Computed values

With r2SCAN meta-GGA, we obtain for 10H-ZnS [P63mc] (-1.6% biaxial strain in the (0001) plane) an atomic volume of 19 Å3/atom. In the lab, unstrained ZnS (10-layer polytype, P63mc) shows a volume of 19.76 Å³/atom (diffraction). Calculations on ZrTaNbSi6 [P2] with PET-OMAD-S (machine-learned potential) yield an atomic volume of 15 Å3/atom. Calculations on BaRuRhP₂ [I4̄m2] with MS-PBEl yield an atomic volume of 20 Å3/atom. Calculations on ZrTeSeCl₂ [Cm] with rev-vdW-DF2 yield an atomic volume of 27 Å3/atom. With r2SCAN meta-GGA, we obtain for InAl₂P₃ [Pmn2₁] an atomic volume of 22 Å3/atom. With DFT (PBEsol), we obtain for In₃C₂ [R3̄m] an atomic volume of 16 Å3/atom. With r2SCAN meta-GGA, we obtain for Sr₆SiGeO₂ [Imm2] an atomic volume of 26 Å3/atom. Calculations on CdHgZn₂Te₂Se₂ [P2] with PBE0 yield an atomic volume of 29 Å3/atom. With DFT (PBEsol), we obtain for TiSe₂ [Pbca] an atomic volume of 19 Å3/atom. Measurements on TiSe2 (P-3m1) find a volume of 21.60 Å³/atom (diffraction). Calculations on ZrNbWPd [Immm] (+2% strain applied along the [010] axis) with DFT (PBEsol) yield an atomic volume of 17 Å3/atom. With vdW-DF2, we obtain for TiWCu [I4mm] an atomic volume of 16 Å3/atom. Calculations on CaCrMnP₂ [I4̄m2] with TM yield an atomic volume of 15 Å3/atom. Calculations on MnP-type PdSi [Pnma] with r2SCAN meta-GGA yield an atomic volume of 15 Å3/atom. Measurements on PdSi (Pnma) find a volume of 14.51 Å³/atom (diffraction). Calculations on MnBeZn₂O₄ [I4̄2m] (-0.8% strain applied along the [110] axis) with PET-OMat-S (machine-learned potential) yield an atomic volume of 11 Å3/atom. Calculations on Li₆NBr₃ [P3̄m1] with TPSS yield an atomic volume of 16 Å3/atom. In experiments on Li6NBr3 (Fm-3m), the volume is 17.59 Å³/atom (diffraction). Calculations on MgHg2BeZn2S6 [Cm] with SevenNet-0 (machine-learned potential) yield an atomic volume of 22 Å3/atom. Calculations on RbAgTiF₆ [P312] with AM05 yield an atomic volume of 19 Å3/atom. With PET-OMAD-S (machine-learned potential), we obtain for Na₂SnZrSe₄ [P2/m] an atomic volume of 24 Å3/atom. Calculations on TaWMo₂Si₈ [Pmmm] with r2SCAN meta-GGA yield an atomic volume of 14 Å3/atom. With HISS+SOC, we obtain for La₄CuIn₃ [Pmm2] (+0.5% strain applied along the [010] axis) an atomic volume of 31 Å3/atom. With MEAM (force field), we obtain for AlN [F4̄3m] (+1.5% (001) biaxial strain) an atomic volume of 10 Å3/atom. As measured, unstrained AlN (P63mc) has a volume of 10.43 Å³/atom (diffraction). Calculations on Mg2HgZn2Te5 [R3m] with HSE06 hybrid DFT yield an atomic volume of 32 Å3/atom. With DFT (PBEsol), we obtain for Na₂MnSnCl₆ [R3] an atomic volume of 25 Å3/atom. With PET-OMat-S (machine-learned potential), we obtain for chalcopyrite CdGeP₂ (-0.5% strain applied along the [001] axis) an atomic volume of 23 Å3/atom. When unstrained CdGeP2 (I-42d) is measured, the volume is 22.15 Å³/atom (diffraction). With DFT (PBEsol), we obtain for ZrNbV₂Ge₂ [P4mm] an atomic volume of 16 Å3/atom. With MACE-MPA-0 (machine-learned potential), we obtain for Ta4Nb4MnFe [Cmmm] (+0.8% uniaxial strain along [010]) an atomic volume of 17 Å3/atom. With vdW-DF3-opt2, we obtain for TiNbWAl [P4mm] (pressurized to 7.5 GPa) an atomic volume of 16 Å3/atom. Calculations on CsYHgF₆ [P312] (+2% strain applied along the [0001] axis) with PET-MAD-S 1.6 (machine-learned potential) yield an atomic volume of 23 Å3/atom. Calculations on ordered Mo₀.₇₅W₀.₂₅O₃ [Cm] (+1.2% (001) biaxial strain) with vdW-DF yield an atomic volume of 15 Å3/atom. With revPBE0, we obtain for In₇As₂Sb₅ [R3m] (-0.75% strain applied along the [112̄0] axis) an atomic volume of 33 Å3/atom. Calculations on Nb3CrRu4 [Im-3m] with AM05 yield an atomic volume of 15 Å3/atom. Calculations on WPd₂ [Immm] (+3% (001) biaxial strain) with r2SCAN-L yield an atomic volume of 16 Å3/atom.